Calculations on Y5InSe4 (I4/m) with PET-OMat-S (machine-learned potential) yield a V/N of 25.4 Å³ per atom.
With r²SCAN, we obtain for TaW3Si8 (C2/m) a V/N of 13.7 Å³ per atom.
With AM05, we obtain for MgSbTe2Br (C2/m, no. 12) a V/N of 31.8 Å³ per atom.
Calculations on rock-salt CdS (Fm-3m, no. 225) with PBEsol yield a V/N of 19.7 Å³ per atom. When CdS (F-43m) is measured, the volume is 24.81 Å³/atom (diffraction).
With PBEsol, we obtain for Mg2ZrPb (P4/mmm) a V/N of 21.6 Å³ per atom.
With PBEsol, we obtain for Au2AgZn (P4/mmm, no. 123) a V/N of 16.0 Å³ per atom.
With PBEsol, we obtain for Ru3Ir (P6_3/mmc, no. 194) a V/N of 13.5 Å³ per atom.
With MACE-MPA-0 (machine-learned potential), we obtain for Li2Cu2TiS4 (I-42m) a V/N of 19.3 Å³ per atom.
Calculations on Cs2K2CdAs2 (R-3m, no. 166) with WC yield a V/N of 41.9 Å³ per atom.
Calculations on Mg2CdHgSe4 (Cm) with HSE06 yield a V/N of 27.8 Å³ per atom.
With r2SCAN+rVV10, we obtain for MgSc2Fe (P4/mmm) a V/N of 19.1 Å³ per atom.
With MACE-MPA-0 (machine-learned potential), we obtain for Nb4AuSiC2 (P-6m2) a V/N of 14.6 Å³ per atom.
With PBEsol, we obtain for SrMgPtGa2 (Imm2) a V/N of 21.0 Å³ per atom.
Calculations on CoVO4 (C2/m, no. 12) with PBEsol yield a V/N of 10.4 Å³ per atom.
Calculations on Ca2NiO4 (Fd-3m, no. 227) with r²SCAN yield a V/N of 13.3 Å³ per atom.
Calculations on CaSn2Bi2 (R-3m, no. 166) with r²SCAN yield a V/N of 32.7 Å³ per atom.
With PBEsol, we obtain for U2Ir2In (P4/mbm) a V/N of 20.0 Å³ per atom.
Calculations on KTlI2 (C2/m, no. 12) with PET-OMAD-S (machine-learned potential) yield a V/N of 41.9 Å³ per atom.
Calculations on HfPd4In3 (I4/mmm, no. 139) with SevenNet-0 (machine-learned potential) (remark: doubtful: it relaxed to a cell whose proportions differ from the given one's by over 8%) yield a V/N of 18.1 Å³ per atom.
Calculations on MnNi4Ge (C2/m) with PET-OMat-S (machine-learned potential) yield a V/N of 11.5 Å³ per atom.
With PBEsol, we obtain for Zn2AlInN2O2 (Pc, no. 7) a V/N of 12.3 Å³ per atom.
Calculations on VGeO4 (I41md) with PBEsol yield a V/N of 9.6 Å³ per atom.
Calculations on Sc2Pt3Sn (P-3m1, no. 164) with r²SCAN yield a V/N of 17.8 Å³ per atom.
Calculations on Ga2Al3As5 (Cm, no. 8) with r²SCAN yield a V/N of 22.8 Å³ per atom.
Calculations on BaNiZnGe2 (F222, no. 22) with GAM yield a V/N of 21.4 Å³ per atom.
With r2SCAN+D3(BJ)-ATM, we obtain for Mg2Zn3S2O3 (P1, no. 1) a V/N of 14.6 Å³ per atom.
With r²SCAN, we obtain for TaTiAl2 (P4/mmm, no. 123) a V/N of 16.3 Å³ per atom.
With PET-OMAD-S (machine-learned potential), we obtain for Rb2TeCl2Br4 (I4/m, no. 87) a V/N of 32.9 Å³ per atom.
With rVV10, we obtain for InSbTe3 (Cm, no. 8) a V/N of 33.7 Å³ per atom.
Calculations on SrPtAl2 (R-3m, no. 166) with PBEsol yield a V/N of 22.5 Å³ per atom.
Calculations on CoNi3Cu3 (R3m, no. 160) with r²SCAN yield a V/N of 10.9 Å³ per atom.
Calculations on CoPt3 (R-3m, no. 166) with MEAM (force field) yield a V/N of 14.4 Å³ per atom. In experiments on CoPt3 (Pm-3m), the volume is 14.06 Å³/atom (diffraction).